Calculated properties

PtS2 (space group P-3m1, #164)
functional: PET-MAD-S 1.6+D3(BJ) (machine-learned potential)
remark: doubtful: it relaxed to a cell whose proportions differ from the given one's by over 8%
volume: 18.5 Å³ per atom
experiment: volume = 18.26 Å³/atom (diffraction)

TiMoN (space group I41md, #109)
functional: PET-OMat-S (machine-learned potential)
volume: 12.4 Å³ per atom